Formula; Space group; System; expt.; Theory; Result
R-Nb2O5; C2/m; +2% uniaxial strain along [010]; unstrained Nb2O5 (B, C2/c): refractive index = 2.64 (at 632.8 nm); r2SCAN; "lowest optical phonon at the zone centre (negative if imaginary) 125.6 cm⁻¹; mean electronic relative permittivity 4.735; long-wavelength refractive index (mean over directions) 2.176"
ThCr2Si2-type SrRh₂As₂; -; +1.2% strain applied along the [001] axis; -; HSE06; lowest optical phonon at the zone centre (negative if imaginary) 94.49 cm⁻¹
tetragonal ordered Sn₀.₂₅Si₀.₇₅; P4̄m2; -; -; PBEsol; "lowest optical phonon at the zone centre (negative if imaginary) 89.20 cm⁻¹; mean lattice thermal conductivity at 300 K 49.70 W/(m K); lattice thermal conductivity across the c axis at 300 K 54.96 W/(m K); lattice thermal conductivity along the c axis at 300 K 39.17 W/(m K); mean lattice thermal conductivity at 300 K with a single isotope of each element 55.31 W/(m K)"
Li2MgCl2Br2; Cmmm; -; -; r2SCAN; "lowest optical phonon at the zone centre (negative if imaginary) 74.12 cm⁻¹; mean electronic relative permittivity 2.967; long-wavelength refractive index (mean over directions) 1.722"
BaMnWO6; P312; -; -; CHGNet 0.3.0 (machine-learned potential); lowest optical phonon at the zone centre (negative if imaginary) 71.58 cm⁻¹
MgScCu2; Fm-3m; -; -; HSEsol; lowest optical phonon at the zone centre (negative if imaginary) 94.14 cm⁻¹
cubic Ti₆IrBi; Pm3̄; ε_biax = +1.5% in the (001) plane; -; PET-OMat-S (machine-learned potential); lowest optical phonon at the zone centre (negative if imaginary) 90.53 cm⁻¹
monoclinic Sc₆Bi₂SbS₃; C2/m; -1.6% strain applied along the [010] axis; -; r2SCAN; lowest optical phonon at the zone centre (negative if imaginary) 75.31 cm⁻¹
tetragonal Ag₂CuSbSe₄; I4̄2m; -; -; PET-OMat-S (machine-learned potential); "lowest optical phonon at the zone centre (negative if imaginary) 40.74 cm⁻¹; mean lattice thermal conductivity at 300 K 0.994 W/(m K); lattice thermal conductivity across the c axis at 300 K 0.995 W/(m K); lattice thermal conductivity along the c axis at 300 K 0.993 W/(m K); mean lattice thermal conductivity at 300 K with a single isotope of each element 0.997 W/(m K)"
trigonal InB₂P₂Sb; P3m1; -; -; PET-MAD-S 1.6 (machine-learned potential); lowest optical phonon at the zone centre (negative if imaginary) 67.54 cm⁻¹
Ge5SSeTe3; Cm; +2% biaxial strain in the (001) plane; -; HSE06; lowest optical phonon at the zone centre (negative if imaginary) 32.41 cm⁻¹
rhombohedral graphite (carbon); -; -2% strain applied along the [112̄0] axis; -; r²SCAN+rVV10; lowest optical phonon at the zone centre (negative if imaginary) 880.4 cm⁻¹
hexagonal SnWS₂Se₂; P6̄m2; -; -; r²SCAN+rVV10; lowest optical phonon at the zone centre (negative if imaginary) -43.04 cm⁻¹
cubic Co₃Si; Pm3̄m; -; -; HISS; lowest optical phonon at the zone centre (negative if imaginary) 190.6 cm⁻¹
cubic MnPd₂Sn; Fm3̄m; -; -; optPBE-vdW; lowest optical phonon at the zone centre (negative if imaginary) 98.51 cm⁻¹
hexagonal ordered Mg₀.₅Zn₀.₅O; P6̄m2; +2.4% strain applied along the [11̄00] axis; -; PBEsol; "lowest optical phonon at the zone centre (negative if imaginary) 195.4 cm⁻¹; mean lattice thermal conductivity at 300 K 25.32 W/(m K); lattice thermal conductivity across the c axis at 300 K 21.81 W/(m K); lattice thermal conductivity along the c axis at 300 K 32.35 W/(m K); mean lattice thermal conductivity at 300 K with a single isotope of each element 26.21 W/(m K)"
orthorhombic In₃SbSe₂; Immm; external pressure of 0.5 GPa; -; LDA; lowest optical phonon at the zone centre (negative if imaginary) 50.96 cm⁻¹
trigonal B₆Sb₅P; P31m; applied [112̄0]–[0001] shear of +1.5%; -; PBEsol; lowest optical phonon at the zone centre (negative if imaginary) 97.61 cm⁻¹
orthorhombic LaYCo; Immm; -; -; HSE06; lowest optical phonon at the zone centre (negative if imaginary) 53.41 cm⁻¹
monoclinic ordered CdGeAs₀.₅P₁.₅; C2; +2% [100] uniaxial strain, lateral dimensions fixed; -; PBEsol; lowest optical phonon at the zone centre (negative if imaginary) 56.45 cm⁻¹
GaAl4As4P; I-4m2; -; -; PET-OMat-S (machine-learned potential); "lowest optical phonon at the zone centre (negative if imaginary) 67.94 cm⁻¹; mean lattice thermal conductivity at 300 K 29.73 W/(m K); lattice thermal conductivity across the c axis at 300 K 35.49 W/(m K); mean lattice thermal conductivity at 300 K with a single isotope of each element 29.92 W/(m K)"
rhombohedral Ga₃Al₂N₂P₃; R3m; -; -; SevenNet-l3i5 (machine-learned potential); lowest optical phonon at the zone centre (negative if imaginary) 49.69 cm⁻¹
triclinic AuInTe₂; P1; ε_biax = -1.6% in the (001) plane; -; PBEsol; lowest optical phonon at the zone centre (negative if imaginary) 19.09 cm⁻¹
orthorhombic AgCu₂Bi; Pmmn; in the unit cell of InCu₂Bi; -; PBEsol; lowest optical phonon at the zone centre (negative if imaginary) 21.12 cm⁻¹
monoclinic K₂CoF₂Br₂; C2/m; -; -; r2SCAN; lowest optical phonon at the zone centre (negative if imaginary) 70.45 cm⁻¹
HfSn2Se5Te; Cm; on the lattice of HfPt2Se5Te; -; r²SCAN+rVV10; lowest optical phonon at the zone centre (negative if imaginary) 41.17 cm⁻¹
orthorhombic CaAuLi; Imm2; external pressure of 3 GPa; -; r2SCAN; lowest optical phonon at the zone centre (negative if imaginary) 55.97 cm⁻¹
tetragonal Ta₂Mo₃; I4/mmm; in the unit cell of W₂Mo₃; unstrained Mo0.6Ta0.4 (alloy, Im-3m): resistivity = 21.2 μΩ cm (273 K, dc four-probe); r2SCAN; "lowest optical phonon at the zone centre (negative if imaginary) 96.94 cm⁻¹; resistivity from phonons at 300 K (in the basal plane) 4.564 μΩ cm; resistivity from phonons at 300 K (along c) 5.631 μΩ cm; electron-phonon coupling constant λ 0.300; electrons' mean free path at 300 K 17.60 nm"
hexagonal YMnPb; P6₃/mmc; in the unit cell of ScMnPb; -; r2SCAN; lowest optical phonon at the zone centre (negative if imaginary) 74.90 cm⁻¹
orthorhombic SiGe₅; Imm2; -; -; SevenNet-0 (machine-learned potential); lowest optical phonon at the zone centre (negative if imaginary) 70.14 cm⁻¹
tetragonal Ba₃PtO₄; I4/mmm; -; -; r2SCAN; "lowest optical phonon at the zone centre (negative if imaginary) 22.55 cm⁻¹; mean electronic relative permittivity 5.021; long-wavelength refractive index (mean over directions) 2.241; birefringence (extraordinary less ordinary index) -0.208"
tetragonal BaMgBiF; P4/nmm; +2% biaxial strain parallel to (001), zero out-of-plane strain; -; r2SCAN; "lowest optical phonon at the zone centre (negative if imaginary) 50.12 cm⁻¹; mean electronic relative permittivity 7.243; long-wavelength refractive index (mean over directions) 2.691"